First-principles data

| formula | space group | system | observed | theory | remark | result |
|---|---|---|---|---|---|---|
| Cd₂Zn₆SeSTe₆ | #8 | - | - | DFT-HSE06 | - | computed smallest direct gap 1.693 eV |
| TiSiC2 | P63mc | +0.75% uniaxial strain along [11-20] | - | HSE03 | - | computed smallest direct gap 1.831 eV |
| CB4Cl6O | R3m | +3% shear strain between [0001] and [11-20] | - | rVV10 | - | computed smallest direct gap 3.985 eV |
| C₇H₆N₄S₃ | #2 | - | - | r2SCAN+D3(BJ) | doubtful: the cell isn't fully relaxed | computed smallest direct gap 2.017 eV |
| Ca₂GeP₂ | #36 | - | - | DFT-PBEsol | doubtful: the gap is so narrow that the bands may be crossed or inverted | computed smallest direct gap 0.665 eV |
| Na5CuO2Te | P4/mmm | +1.2% shear strain between [100] and [001] | - | DD-r2SCANH | - | computed smallest direct gap 3.823 eV |
| aluminum titanium oxide Al₂Ti₂O₇ | #15 | +2.25% uniaxial deformation along [001], cell otherwise fixed | - | DFT-HSE06 | - | computed smallest direct gap 5.370 eV |
| Sb₂Se₂Te | #166 | under 0.5 GPa pressure | - | rVV10 | doubtful: the gap is so narrow that the bands may be crossed or inverted | computed smallest direct gap 0.104 eV |
| Pb3Mg3Se2Te4 | Cm | - | - | DFT-HSE06 | - | computed smallest direct gap 2.008 eV |
| lead cadmium tin sulfide Pb₂CdSnS₄ | #99 | - | - | PBE0 | - | computed smallest direct gap 1.062 eV |
| C22H14N2 | P21/c | at 1.5 GPa | - | rVV10 | - | computed smallest direct gap 1.960 eV |
| CuNbO3 | C2/m | +4.5% uniaxial strain along [100] | unstrained CuNbO3 (C2/m): smallest direct gap 2.09 eV (powder, diffuse reflectance) | DD-r2SCANH | - | computed smallest direct gap 2.580 eV |
| CsLaSeTe | #160 | - | - | DFT-HSE06 | - | computed smallest direct gap 2.893 eV |
| strontium titanium oxide Sr₃Ti₂O₇ | #44 | at the lattice parameters of Ca₃Ti₂O₇ | - | r2SCAN-L | - | computed smallest direct gap 2.315 eV |
| pyrochlore lanthanum zirconium oxide | - | +2.4% (111) biaxial strain, out-of-plane dimension fixed | - | RS-DDH | - | computed smallest direct gap 6.169 eV |
| copper gallium tin selenide CuGaSnSe₄ | #82 | biaxially strained by -2% in the (001) plane | - | DFT-HSE06 | - | computed smallest direct gap 1.503 eV; energy relative to the unstrained cell 3.602 meV/atom; mean in-plane stress, positive in tension -1.087 GPa |
| hafnium tin platinum selenide HfSnPt₃Se₁₀ | #156 | - | - | DFT-HSE06 | doubtful: the gap is so narrow that the bands may be crossed or inverted | computed smallest direct gap 1.149 eV |
| Al2GaPAs2 | Imm2 | - | - | rev-vdW-DF2 | - | computed smallest direct gap 1.478 eV |
| In₂AlPAs₂ | #156 | - | - | HSE12s | - | computed smallest direct gap 1.239 eV; hole mass (harmonic mean over directions) 0.203 m_e |
| tantalum niobium oxide Ta₃NbO₁₀ | #1 | +1.5% axial strain in the [100] direction | - | DFT-PBEsol | - | computed smallest direct gap 3.081 eV |
| sodium lithium titanium fluoride NaLiTiF₆ | #149 | - | - | r2SCAN+SOC | - | computed smallest direct gap 5.350 eV |
| Y2OS2 | P4/nmm | on the lattice of Bi2OS2 | - | HISS | - | computed smallest direct gap 1.279 eV; hole mass (harmonic mean over directions) 1.018 m_e |
| Li₂Bi₂ZrO₄Se₂ | #139 | - | - | rev-vdW-DF2 | - | computed smallest direct gap 1.954 eV |
| Zn2STe | I-42d | - | - | GW (G₀W₀@HSE06) | - | computed smallest direct gap 2.989 eV |